Crystal & Space group & System & Functional & Result & experiment \\
\hline
CeHf2O6(311) & Pbcn & - & DFT (r2SCAN) & ionisation energy 6.83 eV & - \\
Cu2Si2S5 & Cmc2_1 & - & r2SCAN+rVV10 & net magnetic moment μ 0.00 μ_B/atom & - \\
RuAsSe & P2_1/c & - & DFT (r2SCAN) & crystallographic density D_x 7.99 g/cm^3; cohesive energy E_c 4.38 eV/atom & density = 8.11 g/cm³ (arsenopyrite type, 298 K, X-ray density) \\
Cs3GeTe3 & C2/c & - & r2SCAN+rVV10 & average volume per atom 43.5 Å³ per atom & volume = 43.44 Å³/atom (diffraction) \\
Ir3PtP2(112) & I4_1md & - & DFT (r2SCAN) & surface energy per unit area 1.83 J/m2 & - \\
Li3Mg2Zn2NbS8(001) & P-4 & - & DFT (r2SCAN) & surface energy per unit area 0.54 J/m2 & - \\
Y7SnN7 & P4/mmm & - & DFT (r2SCAN) & bulk modulus B 133 GPa & - \\
Na3TaO4 & C2/m & elements: metals & DFT (r2SCAN) & ΔE for the lowest-energy site swap of two unlike atoms 2.38 eV & - \\
Ba3Sc2Cr2As2O5 & I4/mmm & neutral v_O & DFT (r2SCAN) & M_tot(with vacancy) − M_tot(pristine) 0.04 μ_B & - \\
tetragonal rutile SnO2 & - & - & QSGW with the vertex & vertex-corrected QSGW band gap 4.18 eV; minimum direct band gap from QSGW with vertex corrections 4.18 eV & band gap = 3.6 eV (n-type), band gap = 3.8 eV (rutile, powder, UV-vis-NIR diffuse reflectance) \\
Sm2BiSb & R-3m & (10-14) surface & DFT (r2SCAN) & surface energy per unit area 0.57 J/m2 & - \\
RbTiO3(001) & P-1 & - & DFT (r2SCAN) & surface energy per unit area 0.29 J/m2 & - \\